First-principles data

Formula; Symmetry; Theory; Volume [Å³/atom]; experiment
SiGe; P3m1, No. 156; PET-OMAD-S (machine-learned potential); 21.2; -
face-centered cubic Pb; -; PBE; 31.8; volume 30.32 Å³/atom (diffraction)